Formula  Space group  System  Method  Remark  Result  measured
NPtV3  Pm-3m  -  PBEsol+DMFT  -  long-time d-shell moment in the paramagnet (maximum over sites) 0.345 Bohr magnetons; largest instantaneous d-shell magnetic moment 1.877 Bohr magnetons; mass enhancement factor 1.478  -
Ni2Si2TaTi  Amm2  -  MACE-MPA-0 (machine-learned potential)  doubtful: it relaxed to a cell whose proportions differ from the given one's by over 8%  E_f -0.4 eV atom⁻¹  -
8H-zinc(II) sulfide  -  -  DFT (LDA)  -  mean atomic volume 19 Å^3/atom  volume = 19.71 Å³/atom (8-layer polytype, diffraction)
Ga2Na2OSe3  C2  -0.5% [010] uniaxial strain  DFT-r2SCAN  -  lattice constant a 10.47 Å; length of lattice vector b 6.353 Å; cell length c 6.143 Å; mass density 4.085 g/cc; mean distance to the closest neighbouring atom 2.197 Å; shortest Se–neighbor distance in the first coordination shell 2.393 Å  -
CaGaPt2Sr  Imm2  biaxially strained by -1% in the (010) plane  optB88-vdW  -  DOS within ~0.2 eV of EF 0.394 states/eV per atom  -
GaNi2Sb  P-6m2  -  PET-OMat-S (machine-learned potential)  -  second-order elastic constant C44 70.04 GPa; Poisson's ratio from the Hill-averaged bulk and shear moduli 0.370  -
CoIr10Ni  I4/mmm  -  DFT-HSE06  -  DOS within ~0.4 eV of EF 0.664 states/eV per atom; spin polarization around the Fermi energy 2.12 %; maximum local spin moment 2.386 Bohr magnetons  -
AlBaPdZn2  Imm2  under an applied pressure of 2 GPa  HSE12s  -  computed energy gap 0.0 eV  -
Ag2MgSnTe4  I-42m  -  WC  doubtful: it includes the strain energy of another functional's geometry  E_f -0.2 eV atom⁻¹  -
AsFrNa2Se4  I-42m  -  DFT (LDA)  -  E_f -0.7 eV atom⁻¹  -
Zn3CoN  P4/mmm  -  r²SCAN+SOC  -  DOS within ~0.2 eV of EF 0.255 states/eV per atom; maximum local spin moment 0.929 Bohr magnetons; maximum on-site orbital magnetic moment (absolute value) 0.031 Bohr magnetons  -
As4Au2Ba3Cd2  P-3m1  -  DFT-PBEsol  -  E_f -0.8 eV atom⁻¹  -